Computed values

Calculations on ThRh3 in Pm-3m with MS2 yield a heat of formation of -0.7 eV/atom. When it is measured, the formation enthalpy is -321.7 kJ/mol, or -0.8335 eV/atom (cubic, 298 K).

With r2SCAN, we obtain for AuCu3-type YPt3 an average volume per atom of 17 Å^3/atom. Measurements on YPt3 (Pm-3m) find a volume of 16.93 Å³/atom (diffraction).

Calculations on 1T-PtS2 in P-3m1, no. 164 with r2SCAN-L (remark: without LO-TO splitting) yield a highest-frequency Γ mode without LO–TO splitting of 329 1/cm. When PtS2 (P-3m1) is measured, the highest zone-centre phonon is 343 cm⁻¹ (film, Raman).

Calculations on Tl6SeI4 in P4/mnc, no. 128 with LAK yield a heat of formation of -0.8 eV/atom. When it is measured, the formation enthalpy is -609.7 kJ/mol (298 K, EMF).

With r2SCAN+rVV10, we obtain for rock-salt SrSe in Fm-3m a cohesive energy (Ec) of 4.71 eV/atom. In the lab, it shows a cohesive energy of 191 kcal/mol (298 K).

Calculations on c-Si with PET-MAD, Reuss's bound at 300 K, on a structure that the potential relaxed and DFT didn't yield an incompressibility of 85 GPa. Measurements on Si (Fd-3m) find a bulk modulus of 99 GPa (diamond).

Calculations on magnesiochromite (MgCr2O4) with BEEF-vdW (remark: in its own antiferromagnetic order) yield a net magnetic moment μ of 0.0 Bohr magnetons per atom.

With r2SCAN, we obtain for Tl2CeP2S7 in P21/c, no. 14 an average volume per atom of 26 Å^3/atom. In the lab, Tl2CeP2S7 (P21/c) shows a volume of 25.06 Å³/atom (175 K, diffraction).

Calculations on magnesite (MgCO3) in R-3c with HSEsol yield a static εr of 6. Experiment gives it a static permittivity of 8.1 (291 K, at 0.2 MHz).

With revPBE+D3, we obtain for bixbyite La2O3 an a of 11.345 Å. In the lab, it shows a = 11.38 Å (bixbyite type).

With r2SCAN+D3, we obtain for beta-BeI2 an a of 12.249 Å and a c lattice constant of 21.326 Å. Experimentally, it has a = 12.19, c = 21.325 Å (diffraction).

Calculations on Ca5(BO3)3F in Cm, no. 8 with r2SCAN yield an a of 8.124 Å, a length of lattice vector b of 16.043 Å, a c lattice constant of 3.532 Å and an interaxial angle β of 100.75 deg. Experiment gives it a = 8.129, b = 16.051, c = 3.539 Å (diffraction structure determination, on the paper's own axes).

With BLYP, Reuss's bound, as under hydrostatic pressure, we obtain for crocoite (PbCrO4) an incompressibility of 13 GPa. Experimentally, it has a bulk modulus of 57 GPa (powder, 295 K, X-ray diffraction in a diamond cell).

With PET-OMAD, Reuss's bound at 300 K, on a structure that the potential relaxed and DFT didn't, we obtain for Mg2Pb in Fm-3m an incompressibility of 32 GPa. When Mg2Pb (Fm-3m) is measured, the bulk modulus is 38.6 GPa.

Calculations on rock-salt BaO in Fm-3m with RPBE yield an elastic tensor component C33 of 98.3 GPa, an elastic tensor component C44 of 36.1 GPa and an elastic tensor component C66 of 36.1 GPa. In experiments on it, the C44 is 34.4 GPa (rocksalt).

With r2SCAN0, we obtain for hexagonal InGaO3 an average volume per atom of 11 Å^3/atom. As measured, it has a volume of 11.42 Å³/atom (diffraction).